Task: estimate the DFT (PBEsol) result for spinel Si$_{3}$N$_{4}$.
Answer: min. optical phonon freq. at Γ (imag. as negative) 309.9 cm-1, average electronic part of the relative permittivity 5.305, n$_{∞}$ (orientational average) 2.303 and birefringence (n$_{e}$ − n$_{o}$) 0.000
As measured, Si3N4 (amorphous) has an electronic permittivity of 3.8. As measured, Si3N4 (phase not stated) has a refractive index of 2 (at 500 nm).

Q: What does DFT (PBE) give for cobalt copper arsenide (Co$_{2}$Cu$_{2}$As) in P2, no. 3?
A: The V/N is 12.9 A^3/atom.

Task: estimate the DFT (PBEsol) result for the La-Mn-Al compound LaMn$_{4}$Al$_{8}$ in I4/mmm, no. 139.
Answer: N(E) within ~0.4 eV of E$_{F}$ 0.723 states/eV per atom, spin polarization around the Fermi energy -13.72 % and maximum spin magnetic moment on a single atom 2.095 Bohr magnetons

Q: What does PBE+U give for the Eu-Ru-Al compound EuRuAl$_{3}$ in P4/mmm, no. 123?
A: The a-axis lattice constant is 6.569 Å and the cell length c is 6.547 Å.

Q: What does GLLB-SC give for SrPbSbI in R3m, no. 160 (in the SrPbAsI lattice)?
A: The calculated E$_{g}$ is 2.23 eV.

Q: What does DFT (PBEsol) give for cadmium zinc sulfide (CdZnS$_{2}$) in P3m1, no. 156 (uniaxially strained by +1% along [11$\bar{2}$0])?
A: The electron effective mass is 0.13 m_0.

Q: What does DFT (PBE) give for copper zinc sulfide (CuZnS$_{2}$) in Pmc2$_{1}$, no. 26?
A: The enthalpy of formation is -0.43 eV per atom.

Q: What does SCAN give for La$_{3}$Y$_{3}$TaNbO$_{14}$ in P1, no. 1?
A: The calculated E$_{g}$ is 3.58 eV.

Q: What does MACE-MPA-0 (machine-learned potential) give for ScFeBC in P4mm, no. 99?
A: The C11 is 225.1 GPa, the C12 is 124.3 GPa, the C13 is 97.44 GPa, the C33 is 298.0 GPa and the C44 is -22.53 GPa.

Task: estimate the r2SCAN meta-GGA result for BaPbHf2O6 in P4/mmm (remark: doubtful).
Answer: harmonic mean of the directional hole effective masses 1.553 m_0

Task: estimate the SevenNet-l3i5 (machine-learned potential) result for niobium nitride (NbN) in I4$_{1}$md, no. 109.
Answer: Voigt–Reuss–Hill shear modulus 141.5 GPa, isotropic Young's modulus in the Voigt–Reuss–Hill (VRH) scheme 360.4 GPa, C11 552.7 GPa, C12 195.7 GPa, C13 134.0 GPa and C33 401.9 GPa
As measured, NbN (hexagonal epsilon-NbN, P63/mmc) has a shear modulus of 200.5 GPa (ceramic, 300 K, ultrasonic interferometry). As measured, NbN (hexagonal) has a Young's modulus of 480 GPa.

Q: What does DFT-LDA give for the Ga-Al compound Ga$_{3}$Al in I4/mmm, no. 139 (remark: without LO-TO splitting)?
A: The top zone-centre optical mode is 198 cm-1.

Task: estimate the DFT (PBEsol) result for gallium aluminum arsenide (GaAl$_{2}$As$_{3}$) in I$\bar{4}$m2, no. 119 (uniaxially strained by -1% along [001]).
Answer: min. optical phonon freq. at Γ (imag. as negative) 78.25 cm-1

Task: estimate the r2SCAN meta-GGA result for titanium ruthenium niobium nitride (TiRuNbN$_{3}$) in P3m1, no. 156.
Answer: enthalpy of formation -0.89 eV per atom

Task: estimate the DFT (PBE) result for the Pt-Ag compound PtAg in P4/mmm, no. 123.
Answer: N(E) within ~0.2 eV of E$_{F}$ 0.642 states/eV per atom, Voigt–Reuss–Hill shear modulus 40.97 GPa, isotropic Young's modulus in the Voigt–Reuss–Hill (VRH) scheme 113.1 GPa, C11 270.8 GPa, C12 88.57 GPa and C13 127.6 GPa

Task: estimate the PW91 result for tungsten boride (W$_{2}$B) in I4/mcm, no. 140 (-1% (001) biaxial strain).
Answer: calculated E$_{g}$ 0.00 eV
In experiments on unstrained W2B (I4/mcm), the band gap is 0 eV (a metal, no gap).

Q: What does DFT (PBEsol) give for hafnium titanium oxide (HfTi$_{3}$O$_{8}$) in P2, no. 3 (+3% (001) biaxial strain) (remark: doubtful)?
A: The electron effective mass is 2.57 m_0.

Q: What does RPBE+D3 give for indium aluminum phosphide (InAlP$_{2}$) in Pmn2$_{1}$, no. 31?
A: The harmonic mean of the directional hole effective masses is 0.327 m_0.

Task: estimate the DFT (PBEsol) result for PbS$_{2}$O$_{5}$ in P2$_{1}$/c, no. 14.
Answer: V/N 14.7 A^3/atom

Q: What does CHGNet 0.3.0+D3(BJ) (machine-learned potential) give for Zr$_{3}$Se$_{2}$S$_{4}$ in P$\bar{1}$, no. 2 (+0.5% (001) biaxial strain)?
A: The E$_{strained}$ − E$_{unstrained}$ is 0.254 meV/atom and the average of the two in-plane principal stresses (tension taken as positive) is 0.382 GPa.

Task: estimate the SevenNet-0 (machine-learned potential) result for iron zinc telluride (FeZnTe$_{2}$) in R3m, no. 160 (remark: not the ground state).
Answer: C44 11.52 GPa, Poisson's ratio from the Hill-averaged bulk and shear moduli 0.368, longitudinal sound speed in the polycrystalline material 3.391 km/s, transverse elastic wave velocity in the polycrystal 1.549 km/s and Debye temperature from elastic constants 169.5 K

Task: estimate the PBE+D3(BJ) result for Al$_{2}$SeS in R3m, no. 160.
Answer: static k value 8.3

Q: What does MACE-MPA-0 (machine-learned potential) give for Ge$_{5}$Si$_{3}$C$_{2}$ in R3m, no. 160 (+3% (0001) biaxial strain)?
A: The V/N is 18.4 A^3/atom.

Task: estimate the r2SCAN meta-GGA result for an atomically thin sheet of molybdenum sulfide (MoS$_{3}$) (remark: doubtful: the cells may differ in a second way, such as a distortion that only some of them made, so their differences needn't come from the stated change).
Answer: calculated minimum direct energy gap 1.500 eV